Calculated properties

- perovskite RbUO3: r²SCAN bulk modulus 145 GPa
- Co3Ga2B3 in Cmcm: r²SCAN shear modulus 89 GPa, Young's modulus 229 GPa
- RbSi6C6H12I in P21/m: r²SCAN energy of formation -0.27 eV per atom
- C2 Ga2 Nb2 Ta1 in P63/mmc: r²SCAN volume 14.3 Å³ per atom
- Hg1 O6 Sb2 in P-31m: r2SCAN+D4 net moment 0.00 μB per atom
- lammerite (cupric arsenate) in P21/c: r²SCAN free energy of adsorbed OH 1.62 eV, overpotential of oxygen evolution 1.12 V, free energy of the step from OH to O 2.35 eV, distance from 1.6 eV of the free energy of the step from OH to O 0.75 eV
- Lu5 O18 Pb1 Y6 in Pm: r²SCAN energy above competing phases 77 meV/atom
- C8 N8 Ni2 W1 in I4/mcm: r²SCAN net moment 0.00 μB per atom
- Co9 Si1 Y2 in Immm: r²SCAN net moment 1.18 μB per atom
- Nd11Ni4In9 in Cmmm: r²SCAN energy of formation -0.58 eV per atom
- K4 O3 Zn1 in Cc: r²SCAN density 2.81 g/cm³, energy above competing phases 28 meV/atom, cohesive energy 3.03 eV/atom
- Lu12AgTa3O28 in P2: r2SCANh computed band gap 1.34 eV
- Tl3GeS3 in C2/m: vdW-DF3-opt2 energy of formation -0.34 eV per atom
- Cd1 Co1 S2 in Pna21: HSE computed band gap 3.06 eV
- Li3Zn2FeO6 in C2/m: r2SCAN+U largest atomic moment 2.82 μB, magnetisation 0.00 T, lead of parallel spins over the best other order -3 meV per magnetic atom
- YGe3 in Cmcm, (111) surface: LDA surface energy 1.18 J/m²
- Nb2 O7 Sn2 in C2/m: HSE computed band gap 2.85 eV [experiment: Nb2 O7 Sn2 (pyrochlore, Fd-3m): band gap = 2.4 eV]
- PbZrO3 (lead zirconium oxide) in Pnma: r²SCAN volume 14.1 Å³ per atom [experiment: PbZrO3 (Pbam): volume = 14.27 Å³/atom (100 K, diffraction)]
- CoInGa2(BO3)4 in R-3: r²SCAN density 5.15 g/cm³, energy above competing phases 24 meV/atom, cohesive energy 5.79 eV/atom
- As2 K2 Pd1 S5 in Cmcm, (110) surface: r²SCAN ionization potential 4.18 eV
- Nb1 Si1 in Cmcm, (010) surface, slab: large: learned potential, on a structure that it relaxed and DFT didn't adsorption energy of H by a learned potential, on a structure that it relaxed and DFT didn't 0.02 eV
- Ba3 Nb1 O13 Sc4 Sr2 in P2/m: r²SCAN volume 14.8 Å³ per atom
- MgInO(PO4) in P-1: r2SCAN+rVV10 shear modulus 61 GPa, Young's modulus 156 GPa
- Cu2 Hf3 Ir3 Sb3 Sc2 Sn2 in R3m, (11-20) surface: r²SCAN work function 4.15 eV
- ordered Ge0.25Si0.75 in Pmma: r2SCAN+rVV10 shear modulus 65 GPa, Young's modulus 159 GPa
- F6 Li2 Nb1 in P-31m, (11-22) surface: r²SCAN surface energy 0.40 J/m²
- Al1 Ir1 Pd1 Si1 Te2 in P21/c: r2SCAN+rVV10 volume 19.9 Å³ per atom
- Al7 O12 Sc1 in R3, (2-1-13) surface: r²SCAN surface energy 1.89 J/m²
- Al5 Cu1 S7 Te1 in P-3m1: r2SCAN+rVV10 volume 20.7 Å³ per atom
- Th3C2Bi2 in R-3m: r2SCAN+D4 computed band gap 0.00 eV
- Ba7 F48 Ir8 Mg1 in P-1: r²SCAN (remark: the magnetic order is undecided) largest atomic moment 0.51 μB, magnetisation 0.10 T, lead of parallel spins over the best other order 0.0 meV per magnetic atom
- Br4 Nb3 Te2 in P-1: r2SCAN+D4 computed band gap 0.47 eV